First-principles data

According to r2SCAN+D4, Sr2SnS3F2 (Pnma) has a volume of 20.8 Å^3/atom. As measured, it has a volume of 20.79 Å³/atom (diffraction).
According to RPBE, monoclinic barium indium oxide BaIn$_{2}$O$_{4}$ (P2$_{1}$/c, #14) has a volume of 15.8 Å^3/atom. In experiments on it, the volume is 14.68 Å³/atom (diffraction).
According to r²SCAN, hexagonal Hg$_{3}$AsS$_{4}$Br (P6$_{3}$mc, #186) has a volume of 26.1 Å^3/atom.
At the HSE level, D022 NbAl$_{3}$ shows a volume of 15.7 Å^3/atom.
At the GGA-PBEsol level, defect chalcopyrite ZnGa$_{2}$Se$_{4}$ shows a volume of 23.6 Å^3/atom.
At the LDA level, MnAl$_{2}$O$_{4}$ spinel (Fd$\bar{3}$m, #227) shows a volume of 9.5 Å^3/atom.
According to PET-OMat (a learned potential that was trained on PBE), at its own relaxed structure and not DFT's, orthorhombic iridium sulfide IrS$_{2}$ (Pnma, #62) has a volume of 17.1 Å^3/atom. When it is measured, the volume is 16.54 Å³/atom (diffraction).
According to B3LYP, wurtzite ZnS (P6$_{3}$mc, #186) has a volume of 20.8 Å^3/atom. Measurements on ZnS (P63mc) find a volume of 19.81 Å³/atom (diffraction).
According to PBE+U, Mn4Nb2O9 (P-3c1) has a volume of 12.2 Å^3/atom. As measured, it has a volume of 11.74 Å³/atom (diffraction).
According to r2SCAN+D3, orthorhombic Ag$_{2}$CrO$_{4}$ (remark: D3 may have made this false) has a volume of 13.4 Å^3/atom. Experiment gives Ag2CrO4 (Pnma) a volume of 13.99 Å³/atom (diffraction).
At the r2SCAN+D3 level, orthorhombic YF$_{3}$ shows a volume of 11.9 Å^3/atom. Experimentally, YF3 (Pnma) has a volume of 11.96 Å³/atom (diffraction).
At the r2SCAN+rVV10 level, D03 Mn$_{3}$Si shows a volume of 11.2 Å^3/atom. As measured, it has a volume of 11.71 Å³/atom (diffraction).
At the PBE0 level, full-Heusler Ni2HfSn (Fm-3m) shows a volume of 15.1 Å^3/atom. Experimentally, it has a volume of 15.19 Å³/atom (diffraction).
According to LDA, B2 RuGa has a volume of 13.1 Å^3/atom. When it is measured, the volume is 13.64 Å³/atom (diffraction).
At the BLYP level, hexagonal Lu$_{5}$In$_{3}$ intermetallic (P6$_{3}$/mcm, #193) shows a volume of 28.3 Å^3/atom.
At the revTPSS level, downeyite (SeO$_{2}$) shows a volume of 15.4 Å^3/atom. When it is measured, the volume is 14.58 Å³/atom (139 K, diffraction).
According to GGA-PBEsol, orthorhombic Sr(N$_{3}$)$_{2}$ (Fddd, #70) has a volume of 14.7 Å^3/atom.
According to revPBE, rhombohedral In(OH)$_{3}$ (R$\bar{3}$, #148) has a volume of 9.7 Å^3/atom.
According to optB86b-vdW, cubic platinum arsenide PtAs$_{2}$ (Pa$\bar{3}$, #205) has a volume of 18.2 Å^3/atom. In the lab, it shows a volume of 17.70 Å³/atom (diffraction).
At the BLYP level, monoclinic Ca$_{4}$LaO(BO$_{3}$)$_{3}$ (Cm, #8) shows a volume of 13.6 Å^3/atom. Experimentally, Ca4LaO(BO3)3 (Cm) has a volume of 13.01 Å³/atom (diffraction).
At the revPBE level, tetragonal palladium selenide PdSe (P4$_{2}$/mbc, #135) shows a volume of 21.0 Å^3/atom. Experimentally, it has a volume of 19.50 Å³/atom (153 K, diffraction).
At the SCAN level, trigonal thallium silver selenide TlAgSe$_{2}$ (P$\bar{3}$1m, #162) shows a volume of 28.1 Å^3/atom. When it is measured, the volume is 28.01 Å³/atom (diffraction).
At the PET-OMat (a learned potential that was trained on PBE), at its own relaxed structure and not DFT's level, tetragonal KBH$_{4}$ shows a volume of 12.6 Å^3/atom. In experiments on it, the volume is 12.01 Å³/atom (diffraction).
According to vdW-DF3-opt2, TlBiS2 (R-3m) has a volume of 26.9 Å^3/atom. In the lab, TlBiS2 (R-3m) shows a volume of 26.59 Å³/atom (295 K, diffraction).